Calculated properties

Sr3AsP2 (P-62m); HSE; volume: 29.3 Å³/atom
ScSbS3 (Pnma, No. 62); r2SCAN+rVV10; volume: 23.0 Å³/atom
AlTi7N8 (Fm-3m, No. 225); r²SCAN; volume: 9.3 Å³/atom
SrRh2Si2 (I4/mmm, No. 139); r²SCAN; volume: 18.0 Å³/atom
SiAs4Se8 (F-43m, No. 216); r2SCAN+rVV10; volume: 25.0 Å³/atom
ScGe (scandium monogermanide) (Cmcm, No. 63); r²SCAN; volume: 19.1 Å³/atom
LiTi2V3O8 (R-3m); r2SCAN+U; volume: 10.6 Å³/atom
Rh3Sn2 (P-3m1, No. 164); r²SCAN; volume: 17.8 Å³/atom
PrRh2Zn4 (P42/mnm, No. 136); r²SCAN; volume: 16.8 Å³/atom
B1 yttrium monosulfide; r2SCAN+rVV10; volume: 20.9 Å³/atom [observed: volume = 20.65 Å³/atom (diffraction)]
TlCuZrTe3 (Cmcm, No. 63); r²SCAN; volume: 28.9 Å³/atom
double perovskite Sr2CoTeO6; HSE; volume: 12.6 Å³/atom
Lu7Ta8SbO32 (C2); r²SCAN; volume: 12.0 Å³/atom
La3SnO2 (I4/mmm); r²SCAN; volume: 23.8 Å³/atom
InSn3Bi (P21/m, No. 11); r2SCAN+rVV10; volume: 28.8 Å³/atom
Ca2Ti2O5Br2 (I4/mmm, No. 139); r2SCAN+rVV10; volume: 16.7 Å³/atom
MgGe4V2O12 (P1); r2SCAN+U; volume: 12.0 Å³/atom
RbBi4Se7 (C2/m); r²SCAN; volume: 33.7 Å³/atom
GdMnAl4 (Cmcm, No. 63); r²SCAN; volume: 18.2 Å³/atom
Ta2Se (P4/nmm, No. 129); r2SCAN+rVV10; volume: 18.9 Å³/atom [observed: volume = 18.67 Å³/atom (diffraction)]
V6SiSb (Pm-3); r²SCAN; volume: 13.8 Å³/atom
Pr6ZnN4 (Cmcm, No. 63); r²SCAN; volume: 20.9 Å³/atom
Ti4Ga5Sn (P4/m); r²SCAN; volume: 16.2 Å³/atom
Sm5Tl4 (P63/mcm); r²SCAN; volume: 29.3 Å³/atom